Computed values

According to r2SCAN meta-GGA, orthorhombic PbHf2O6 (lead hafnium oxide) in Pbcn, #60 has a shear modulus G of 69 GPa and a Young modulus of 182 GPa.
At the r2SCAN meta-GGA level, hexagonal C1 N4 Ta5 in P63/mmc, #194 shows a shear modulus G of 237 GPa and a Young modulus of 580 GPa.
At the r2SCAN+U+rVV10 level, NiVTcO7 in P213 shows a shear modulus G of 15 GPa and a Young modulus of 33 GPa.
At the r2SCAN meta-GGA level, rhombohedral O12 Sb2 Sr7 in R32, #155 shows a shear modulus G of 50 GPa and a Young modulus of 126 GPa.
According to r2SCAN meta-GGA, monoclinic Sc3ZrO6 (scandium zirconium oxide) in P21/m, #11 has a shear modulus G of 95 GPa and a Young modulus of 246 GPa.
At the r2SCAN meta-GGA level, rhombohedral C2 O6 Rb1 Sc1 in R-3, #148 shows a shear modulus G of 24 GPa and a Young modulus of 61 GPa.
At the r2SCAN meta-GGA level, rhombohedral As2 O6 Sr3 in R-3m, #166 shows a shear modulus G of 35 GPa and a Young modulus of 91 GPa.
At the r2SCAN+rVV10 level, TlS2 in I4/mcm shows a shear modulus G of 13 GPa and a Young modulus of 35 GPa.
At the r2SCAN+D4 level, monoclinic Al1 Cu1 H2 O3 in P21, #4 shows a shear modulus G of 56 GPa and a Young modulus of 146 GPa.
According to r2SCAN meta-GGA, orthorhombic N4 O4 Si5 in Pca21, #29 has a shear modulus G of 89 GPa and a Young modulus of 222 GPa.
According to r2SCAN+U, tetragonal Ti3Nb2O10 (titanium niobium oxide) in P42/mnm, #136 has a shear modulus G of 90 GPa and a Young modulus of 235 GPa.
According to r2SCAN meta-GGA, cubic CaHfN2 (calcium hafnium nitride) in Fd-3m, #227 has a shear modulus G of 145 GPa and a Young modulus of 345 GPa.
According to r2SCAN meta-GGA, orthorhombic Ba2MoO5 (barium molybdenum oxide) in Pna21, #33 has a shear modulus G of 38 GPa and a Young modulus of 96 GPa.
At the r2SCAN+rVV10 level, trigonal Mg2 Sb2 Sr6 Te5 in P-3m1, #164 shows a shear modulus G of 24 GPa and a Young modulus of 61 GPa.
At the GGA-PBEsol level, Y5Ni10Cu2 in Imm2 shows a shear modulus G of 48 GPa and a Young modulus of 128 GPa.
At the r2SCAN+rVV10 level, AlSb (aluminum antimonide) shows a shear modulus G of 32 GPa and a Young modulus of 81 GPa. As measured, it has a shear modulus of 31.9 GPa and a Young's modulus of 83 GPa (polycrystal, 298 K).
At the r2SCAN+rVV10 level, orthorhombic Bi5 Cl4 I4 La3 O8 in Pmm2, #25 shows a shear modulus G of 27 GPa and a Young modulus of 67 GPa.
According to r2SCAN meta-GGA, Y3TaO7 in Cmcm has a shear modulus G of 97 GPa and a Young modulus of 245 GPa.
According to r2SCAN meta-GGA, hexagonal LiSrAs (lithium strontium arsenide) in P-6m2, #187 has a shear modulus G of 32 GPa and a Young modulus of 76 GPa.
According to r2SCAN meta-GGA, orthorhombic O26 Sr23 in Pmmm, #47 has a shear modulus G of 43 GPa and a Young modulus of 109 GPa.
According to r2SCAN meta-GGA, tetragonal LiTa3Os4 intermetallic in P4/mmm, #123 has a shear modulus G of 143 GPa and a Young modulus of 365 GPa.
According to r2SCAN meta-GGA, KNiIn4 in Cmcm has a shear modulus G of 25 GPa and a Young modulus of 62 GPa.
According to r2SCAN meta-GGA, NaSrSnSe in F-43m has a shear modulus G of 10 GPa and a Young modulus of 27 GPa.
At the r2SCAN+U level, NiAl2TiO6 in R3 shows a shear modulus G of 119 GPa and a Young modulus of 304 GPa.
At the r2SCAN meta-GGA level, NiAs-type CoSb shows a shear modulus G of 76 GPa and a Young modulus of 185 GPa.
According to r2SCAN meta-GGA, triclinic Ge1 O32 Zr15 in P1, #1 has a shear modulus G of 86 GPa and a Young modulus of 227 GPa.
According to r2SCAN+D4, orthorhombic Ra5Hg3Sb (radium mercury antimonide) in Cmcm, #63 has a shear modulus G of 11 GPa and a Young modulus of 28 GPa.
According to r2SCAN meta-GGA, LiSc6RhBr12 in R-3 has a shear modulus G of 15 GPa and a Young modulus of 38 GPa.
According to r2SCAN+rVV10, orthorhombic K2MgTiO4 (potassium magnesium titanium oxide) in Pca21, #29 has a shear modulus G of 26 GPa and a Young modulus of 68 GPa.
At the r2SCAN+rVV10 level, trigonal Li5Ga2C12 (lithium gallium carbide) in P-3m1, #164 shows a shear modulus G of 70 GPa and a Young modulus of 173 GPa.
At the r2SCAN meta-GGA level, triclinic Ca5 Co2 Ga1 Lu5 Ni14 Si3 in P-1, #2 shows a shear modulus G of 51 GPa and a Young modulus of 132 GPa.
At the r2SCAN meta-GGA level, rhombohedral B14 Mg6 O30 S1 in R3, #146 shows a shear modulus G of 86 GPa and a Young modulus of 211 GPa.